InBa3O (space group Pm-3m, No. 221) / DFT-PBEsol (remark: without LO-TO splitting) / highest Γ-point phonon frequency 145 1/cm
Pd5Mg (space group Cmmm, No. 65), under an applied pressure of 1.5 GPa / DFT-PBEsol (remark: without LO-TO splitting) / highest Γ-point phonon frequency 277 1/cm
L12 Pd3Ti, biaxially strained by -1% in the (001) plane / WC (remark: without LO-TO splitting) / highest Γ-point phonon frequency 230 1/cm
Nb2Ta2CN (space group P3m1, No. 156), ε_biax = +2% in the (11-20) plane, all other strains zero / DFT-PBEsol (remark: without LO-TO splitting) / highest Γ-point phonon frequency 638 1/cm
boron(III) bromide (space group P6_3/m, No. 176), under an applied pressure of 4 GPa / vdW-DF-cx (remark: without LO-TO splitting) / highest Γ-point phonon frequency 803 1/cm
lanthanum scandium oxide (space group P-6m2, No. 187) / DFT-PBEsol (remark: without LO-TO splitting) / highest Γ-point phonon frequency 648 1/cm
ordered HgBr1.5I0.5 (space group Cm, No. 8), under an applied pressure of 2 GPa / BEEF-vdW (remark: without LO-TO splitting) / highest Γ-point phonon frequency 213 1/cm
Ir2TaMg (space group P4/mmm, No. 123) / DFT-PBEsol (remark: without LO-TO splitting) / highest Γ-point phonon frequency 309 1/cm
cubic thallium fluorosilicate (space group Fm-3m, No. 225) / DFT (r2SCAN) (remark: without LO-TO splitting) / highest Γ-point phonon frequency 721 1/cm [experimental value: highest zone-centre phonon 690 cm⁻¹ (powder, ATR infrared spectroscopy)]
CuPt2W (space group Pmmm, No. 47) / DFT-PBEsol (remark: without LO-TO splitting) / highest Γ-point phonon frequency 206 1/cm
InSiTe3 (space group P-31m, No. 162) / vdW-DF-cx (remark: without LO-TO splitting) / highest Γ-point phonon frequency 483 1/cm
germanium disulphide (space group I-42d, No. 122), uniaxially strained by -1.2% along [110] / DFT-PBEsol (remark: without LO-TO splitting) / highest Γ-point phonon frequency 396 1/cm
SrCaN4 (space group C2), +1% uniaxial strain along [010] / hybrid DFT (HSE06) (remark: without LO-TO splitting) / highest Γ-point phonon frequency 1664 1/cm
AlRbSi (space group P-6m2, No. 187) / optB88-vdW (remark: without LO-TO splitting) / highest Γ-point phonon frequency 427 1/cm
open-framework elemental silicon (Si24) (space group Cmcm, No. 63), uniaxially strained by +0.8% along [010] / hybrid DFT (HSE06) (remark: without LO-TO splitting) / highest Γ-point phonon frequency 539 1/cm [experimental value: unstrained Si (diamond cubic, Fd-3m): highest zone-centre phonon 520 cm⁻¹ (single crystal, micro-Raman)]
Sn8PtIr3 (space group Pm-3m, No. 221) / DFT-PBEsol (remark: without LO-TO splitting) / highest Γ-point phonon frequency 179 1/cm
nickel metasilicate (space group R-3, No. 148), uniaxially strained by -2.25% along [0001] / hybrid DFT (HSE06) (remark: without LO-TO splitting) / highest Γ-point phonon frequency 817 1/cm
ordered Si0.5Ge0.5 (space group P2_1, No. 4), uniaxially strained by -3% along [100] / DFT-PBEsol (remark: without LO-TO splitting) / highest Γ-point phonon frequency 484 1/cm [experimental value: Si0.5Ge0.5 (diamond-type random alloy, Fd-3m): highest zone-centre phonon 490 cm⁻¹ (film, 300 K, Raman scattering)]
AuNi3Ca2 (space group R-3m, No. 166) / PET-OMat-S (machine-learned potential) (remark: without LO-TO splitting) / highest Γ-point phonon frequency 225 1/cm
NaAcTe2 (space group P63/mmc) / DFT (r2SCAN) (remark: without LO-TO splitting) / highest Γ-point phonon frequency 150 1/cm
dreyerite (bismuth vanadium tetraoxide) / DFT (r2SCAN) (remark: without LO-TO splitting) / highest Γ-point phonon frequency 877 1/cm [experimental value: highest zone-centre phonon 858 cm⁻¹ (Raman)]
BeGaAlTe4 (space group I-4), +1.6% biaxial strain in the (001) plane / PET-MAD-S 1.6+D3(BJ) (machine-learned potential) (remark: without LO-TO splitting) / highest Γ-point phonon frequency 438 1/cm
ordered Mo0.25W0.75O3 (space group Pm, No. 6), biaxially strained by +1.6% in the (001) plane / PET-MAD-S 1.6 (machine-learned potential) (remark: without LO-TO splitting) / highest Γ-point phonon frequency 987 1/cm
Ca2HfSnO6 (space group C2/m), on the lattice of Sr2HfSnO6 / DFT (r2SCAN) (remark: without LO-TO splitting) / highest Γ-point phonon frequency 728 1/cm